DFT results

When Cd₂SnAs₄ [Pnma] is calculated with hybrid DFT (HSE06), the calculated Eg is 0.70 eV. When Ca₄YTe₅ [I4/mmm] is calculated with r2SCAN+rVV10 (remark: 100% if the elements aren't told apart), the fraction of the Wulff shape covered by the predominant {hkl} family is 66 %. When orthorhombic Bi₂SiO₅ [Cmc2₁] is calculated with r2SCAN, under hydrostatic pressure, the bulk modulus under hydrostatic pressure is 75 GPa. When hexagonal perovskite Ba₅Ta₄O₁₅ is calculated with hybrid DFT (HSE06), the calculated lowest direct bandgap is 4.67 eV, the calculated SOC-corrected band gap is 4.54 eV, the crystal density is 7.96 g/cm³ and the energy relative to competing phases is -22 meV per atom. Measurements on it find a band gap of 3.98 eV (powder, UV-vis diffuse reflectance). We ran HSE06+D3 on chalcopyrite AgInS₂ and found that its calculated lowest direct bandgap is 1.56 eV, its crystal density is 5.02 g/cm³ and its energy relative to competing phases is -17 meV per atom. In the lab, AgInS2 (I-42d) shows a band gap of 1.9 eV (chalcopyrite, 298 K, low-temperature form) and a density of 4.97 g/cm³ (chalcopyrite). We ran DFT (r2SCAN) on the (2 1 1) surface of RuIr₇ [Fm3̄m] and found that its surface formation energy is 3.07 J m⁻². We ran HSEsol on Tl23AgMg4Cl32 [Cmmm] and found that its calculated Eg is 3.14 eV. When La₇Ti₈VSb₈O₄₈ [P312] is calculated with r2SCANh, the crystal density is 5.57 g/cm³ and the energy relative to competing phases is 48 meV per atom. When Ca on Al's site in calcium ferrite-type CaAl2O4 [Pnma] is calculated with the study of a defect (r2SCAN, against HSE06's band edges, with one trapped carrier's self-interaction removed), the formation energy of the defect with the Fermi level at mid-gap, under growth conditions that favour it is 1.07 eV. When the (110) surface of TaAlGe [Fdd2] is calculated with DFT (r2SCAN), the surface formation energy is 1.92 J m⁻². When BaSnP [P4/nmm] is calculated with r2SCAN+rVV10, the mean atomic volume is 32.1 Å^3/atom. When the (001) surface of BaIn2P2 [P21/m] is calculated with r2SCAN+rVV10, the VBM depth below vacuum is 3.57 eV. We ran r2SCAN+rVV10 on α-CuInSe₂ and found that its compression modulus is 65 GPa. When it is measured, the bulk modulus is 48 GPa (chalcopyrite). We ran evGW0 from r2SCAN on CdBe₄Te₅ [I4̄m2] and found that its Eg^dir (evGW₀) is 3.01 eV. When Mg₃₁PtC₄₈ [Cm] is calculated with DFT (r2SCAN), the mean atomic volume is 10.9 Å^3/atom. When ErMoF₆ [P312] is calculated with r2SCAN+U, the compression modulus is 45 GPa. When the (1 1 0) surface of beta-NaFeO2-type LiInS₂ is calculated with r2SCAN+rVV10, the surface formation energy is 0.66 J m⁻². When ErAgW₂O₈ [C2/m] is calculated with DFT (r2SCAN), the formation energy is -2.48 eV atom⁻¹. We ran r2SCAN+U, scaled to measurement on Ca3CoScO6 [R-3c] and found that its r²SCAN+U emission energy Eem of Mn²⁺ is 2.17 eV. When Ba2SnTe3 [Pnma] is calculated with r2SCAN+rVV10, the mean atomic volume is 44.5 Å^3/atom. We ran r2SCAN+rVV10 on Pb4Sb3 [R-3m] and found that its net magnetization is 0.00 Bohr magnetons per atom. We ran DFT (r2SCAN) on In28Ga3SbO48 [P-1] and found that its mean atomic volume is 12.9 Å^3/atom. When Na₃Sr₃Bi₂P [P6̄2m] is calculated with hybrid DFT (HSE06), the calculated Eg is 1.16 eV. When the (10-4) surface of Ag2Hg2Te3O12 [P21/c] is calculated with DFT (r2SCAN), the surface formation energy is 0.56 J m⁻². When the (1 1 5) surface of Pt₆Si₅ [P2₁/m] is calculated with RPBE, the surface formation energy is 1.26 J m⁻². We ran r2SCAN+rVV10 on Tl₆SnBr₈ [R3̄] and found that its mean atomic volume is 34.8 Å^3/atom. We ran r2SCAN+rVV10 on NiTe [P4₂/m] and found that its shear modulus is 12 GPa and its elastic modulus (E) is 35 GPa. When interstitial Al in Fe7Ni5 [Cmmm] is calculated with DFT (r2SCAN), the change in total magnetic moment of the cell on adding one Al atom is -0.81 Bohr magnetons. We ran DFT (r2SCAN) on Ga8Sn [I4/mmm] and found that its crystal density is 6.54 g/cm³, its energy relative to competing phases is 170 meV per atom, its cohesive energy is 2.72 eV atom⁻¹ and its density of states at the Fermi level is 0.39 per eV per atom. We ran r2SCAN+rVV10 on PbHgS [P21/m] and found that its mean atomic volume is 28.8 Å^3/atom. We ran r2SCAN+rVV10 on the (011̄2) surface of MgMnTe₂ [R3m] (remark: may be polar) and found that its surface formation energy is 0.67 J m⁻². We ran DFT (r2SCAN) on LaYPd₄ [Cmcm] and found that its shear modulus is 37 GPa and its elastic modulus (E) is 99 GPa.